{"formula": "BaSnTi2O6", "sg": "P4/mmm", "xc": "r2SCAN meta-GGA", "remark": "doubtful", "electron band mass [m_e]": 0.66}
{"formula": "Al3C5Zr3", "sg": "P6_3/mmc", "case": "uniaxial [1-100] strain of -1.5%", "xc": "DFT (PBE)", "mean density of states in a window of roughly ±0.4 eV centred on EF [states/eV per atom]": 0.094, "ΔE vs. the undeformed cell [meV per atom]": 3.285, "uniaxial stress (+ tensile, − compressive) [GPa]": -5.635}
{"formula": "GeMg2N4Sn", "sg": "Pc", "case": "(100) biaxial strain, ε∥ = +1.5%, ε⊥ = 0", "xc": "DFT (PBE)", "nearest-neighbor distance averaged over all atoms [Å]": 1.999, "min. Sn–1NN distance [Å]": 2.072, "longest Sn–X distance (X = first-shell neighbor) [Å]": 2.110}
{"formula": "La2Sc2InGa2N7", "sg": "Imm2", "case": "on the lattice of Y2Sc2InGa2N7", "xc": "r2SCAN meta-GGA", "calculated minimum direct band gap [eV]": 0.633}
{"formula": "Hg2S3Sn", "sg": "Immm", "xc": "PET-MAD-S 1.6 (machine-learned potential)", "B0 [GPa]": 65}
{"formula": "Cu2Ni", "sg": "Fm-3m", "xc": "DFT-LDA", "volume [Å³ per atom]": 12.6}
{"formula": "N2SrZn2", "sg": "P-3m1", "xc": "PET-OMAD-S (machine-learned potential)", "minimum optical phonon frequency ω_min at the Γ point (imaginary modes negative) [1/cm]": 130.9}
{"formula": "Al7As6Ga2P3", "sg": "Cm", "case": "uniaxial [100] strain of -1.5%", "xc": "GFN1-xTB (tight binding)", "ΔE vs. the undeformed cell [meV per atom]": 1.323, "uniaxial stress (+ tensile, − compressive) [GPa]": -1.296}
{"formula": "hexagonal-diamond Ge", "sg": "P63/mmc", "case": "-2.25% uniaxial strain along [11-20], other dimensions held", "xc": "PET-OMAD-S (machine-learned potential)", "remark": "without LO-TO splitting", "ω_max(Γ) [1/cm]": 291, "measured": "unstrained Ge (4-layer polytype, P63/mmc): highest zone-centre phonon 299 cm⁻¹ (powder, Raman)"}
{"formula": "O3Ti2", "sg": "R-3c", "case": "at the lattice parameters of V2O3", "xc": "DFT (PBEsol)", "mean density of states in a window of roughly ±0.2 eV centred on EF [states/eV per atom]": 0.502}
{"formula": "GaH12In3", "sg": "R-3m", "xc": "SevenNet-0 (machine-learned potential)", "remark": "without LO-TO splitting", "ω_max(Γ) [1/cm]": 1369}
{"formula": "C2NbTa", "sg": "R-3m", "xc": "WC", "remark": "doubtful: it includes the strain energy of another functional's geometry", "ΔHf [eV atom⁻¹]": -0.65}
{"formula": "In2GaAl4P7", "sg": "Imm2", "case": "+1% biaxial strain in the (001) plane", "xc": "DFT (PBE)", "calculated energy band gap [eV]": 1.38}
{"formula": "C2Co3Mg2Pt3", "sg": "P-4m2", "xc": "MACE-MPA-0 (machine-learned potential)", "volume [Å³ per atom]": 12.5}
{"formula": "α-cristobalite GeO2", "xc": "DFT (PBE)", "unit cell dimension a [Å]": 5.078, "lattice constant c [Å]": 7.313, "theoretical density [g/cm^3]": 3.685, "nearest-neighbor distance averaged over all atoms [Å]": 1.779, "min. Ge–1NN distance [Å]": 1.779, "longest Ge–X distance (X = first-shell neighbor) [Å]": 1.784, "measured": "a = 4.99, c = 7.06 Å (α-cristobalite type); GeO2 (rutile, P42/mnm): density 6.2777 g/cm³ (298 K, X-ray density)"}
{"formula": "O3W", "sg": "P4/nmm", "xc": "PET-MAD-S 1.6 (machine-learned potential)", "structural energy difference relative to the Pm-3m form [meV per atom]": -34.17}
{"formula": "NaCl-type SbY", "case": "at the lattice parameters of YBi", "xc": "AM05", "mean density of states in a window of roughly ±0.2 eV centred on EF [states/eV per atom]": 0.146, "Hill-averaged shear modulus GH [GPa]": 34.03, "E_Hill [GPa]": 83.84, "elastic stiffness c11 [GPa]": 126.3, "elastic stiffness c12 [GPa]": 15.05, "elastic stiffness c44 [GPa]": 24.21}
{"formula": "Pd4Pt2Si3", "sg": "Amm2", "case": "at the lattice parameters of Pd4Ni2Si3", "xc": "r²SCAN+rVV10", "mean density of states in a window of roughly ±0.2 eV centred on EF [states/eV per atom]": 0.163}
{"formula": "DyNi12Tl3", "sg": "P4/mmm", "xc": "DFT (PBE)", "volume [Å³ per atom]": 13.7}
{"formula": "B3GaN2P2", "sg": "Cm", "xc": "r²SCAN+D3(BJ)", "theoretical density [g/cm^3]": 3.275, "nearest-neighbor distance averaged over all atoms [Å]": 1.630, "unit cell dimension a [Å]": 15.89, "unit-cell parameter b [Å]": 2.511, "lattice constant c [Å]": 5.143, "cell angle beta (conventional cell) [degrees]": 108.2}
{"formula": "Al6AsP5", "sg": "C222", "xc": "GFN1-xTB (tight binding)", "remark": "without LO-TO splitting", "ω_max(Γ) [1/cm]": 403}
{"formula": "O2PbZn", "sg": "P4mm", "xc": "DFT-LDA", "electron band mass [m_e]": 0.64}
{"formula": "MoSSe", "case": "sheet, +1% biaxial strain in its plane", "xc": "DFT (PBE)", "remark": "doubtful", "IP [eV]": 5.40}
{"formula": "CaCdO8S2", "sg": "Amm2", "case": "uniaxial [100] strain of -1.2%", "xc": "DFT (PBEsol)", "unit cell dimension a [Å]": 6.846, "unit-cell parameter b [Å]": 6.905, "lattice constant c [Å]": 6.245, "theoretical density [g/cm^3]": 3.877, "nearest-neighbor distance averaged over all atoms [Å]": 1.614, "min. O–1NN distance [Å]": 1.479}
{"formula": "C4HfTa3", "sg": "Pm-3m", "case": "(111) biaxial strain, ε∥ = +3%, ε⊥ = 0", "xc": "SevenNet-0 (machine-learned potential)", "remark": "without LO-TO splitting", "ω_max(Γ) [1/cm]": 507}
{"formula": "Br5Cd2ClFe", "sg": "P3m1", "case": "at the lattice parameters of Mg2FeClBr5", "xc": "rVV10", "nearest-neighbor distance averaged over all atoms [Å]": 2.706, "Cd-site bond length averaged over the 6 nearest neighbours [Å]": 2.747}
{"formula": "AlIn3P4", "sg": "Amm2", "case": "uniaxial [010] strain of +2%", "xc": "PET-MAD-S 1.6 (machine-learned potential)", "ΔE vs. the undeformed cell [meV per atom]": 2.635, "uniaxial stress (+ tensile, − compressive) [GPa]": 1.742}
{"formula": "RbLaMn4As4", "sg": "C2/m", "xc": "MACE-MPA-0 (machine-learned potential)", "minimum optical phonon frequency ω_min at the Γ point (imaginary modes negative) [1/cm]": 67.09}
{"formula": "CN3Ta2V2", "sg": "C2/m", "xc": "DFT (PBEsol)", "calculated energy band gap [eV]": 0.00}
{"formula": "Al2O6SrZr", "sg": "Imm2", "xc": "DFT (PBEsol)", "remark": "doubtful", "hole eff. mass (directional harmonic avg.) [m_e]": 1.299}
{"formula": "β-CSi", "case": "+1% equibiaxial strain in (001)", "xc": "DFT (PBE)", "minimum optical phonon frequency ω_min at the Γ point (imaginary modes negative) [1/cm]": 762.0, "relative permittivity εr (electronic contribution, averaged over directions)": 7.045, "static refractive index n(0) averaged over directions": 2.654, "Δn (ne − no)": -0.013, "measured": "unstrained CSi (3C, F-43m): electronic permittivity 6.52, refractive index 2.7 (at 500 nm); unstrained CSi (α (4H or 6H)): size of the birefringence 0.043 (single crystal, at 589 nm)"}
{"formula": "cubic perovskite KMnF3", "sg": "Pm-3m", "xc": "DFT (PBE)", "volume [Å³ per atom]": 15.2, "measured": "volume 14.65 Å³/atom (293 K, diffraction)"}